Simulation summary

| Formula | Symmetry | Case | experimental value | Method | Remark | Result |
|---|---|---|---|---|---|---|
| carbonyl sulfide (COS) | R3m | - | - | LDA | - | frequency of the lowest Γ-point optical mode (negative values denote imaginary frequencies) 115.7 cm⁻¹ |
| BiIZn | Cmcm | -0.8% uniaxial deformation along [001] | - | r2SCAN+D3(BJ) | without LO-TO splitting | highest phonon wavenumber at q = 0 (without LO–TO splitting) 191 cm⁻¹ |
| GdNaSe2 | R-3m | (0001) plane strained biaxially by -0.8% | - | r²SCAN | - | largest local magnetic moment (spin contribution) 7.020 μB; total energy per atom referenced to zero strain 1.042 meV atom⁻¹; mean in-plane normal stress in the tension-positive convention -0.814 GPa |
| Ba2IrH5 | I4mm | - | - | r²SCAN | doubtful: two programs disagree under PBEsol | hole effective mass (harmonic mean over directions) 2.950 m₀ |
| powellite (calcium molybdate) | - | (110) plane strained biaxially by +1% | unstrained CaMoO4 (I41/a): band gap 3.87 eV (powder, optical band gap) | HSE06 | - | calculated band gap 4.8 eV |
| AlGaNbTi | Pmmm | - | - | optB86b-vdW | - | volume 16 Å³ per atom |
| CuSc4AlTe8 | P-42m | on the lattice of CuIn4AlTe8 | - | HSEsol | - | calculated band gap 1.6 eV |
| BiInNi2Ti2 | I-42d | - | - | vdW-DF3-opt2 | - | volume 18 Å³ per atom |
| tetragonal zircon bismuth vanadate | - | (001) plane strained biaxially by -1.6% | - | HISS | - | calculated lowest direct bandgap 4.040 eV |
| B4NbNi | Cmmm | - | - | PBEsol | - | heat of formation -0.4 eV atom⁻¹ |
| ScIrGa | P-6m2 | - | - | PET-MAD-S 1.6 (machine-learned potential) | - | volume 17 Å³ per atom |
| Pt4AuCuSn2 | Amm2 | - | - | SOGGA | - | heat of formation -0.3 eV atom⁻¹ |